Crystal, Space group, System, Functional, Remark, Result, measured
Al2PAs, P3m1, +2% biaxial strain in the (0001) plane, HSE06@PBE, -, calculated energy gap 2.28 eV, -
tetragonal NaSr2CBr, "P4mm, no. 99", -, PET-MAD-S 1.6 (machine-learned potential), -, bulk elastic modulus 21 GPa, -
hexagonal barium titanate, -, -, SevenNet-0+D3(BJ) (machine-learned potential), -, atomic volume 13.3 Å^3/atom, "volume = 13.21 Å³/atom (296 K, diffraction)"
tetragonal Cd6ZnS7, "I-4m2, no. 119", -, Stillinger-Weber (force field), without LO-TO splitting, highest Γ-point phonon frequency 435 cm⁻¹, -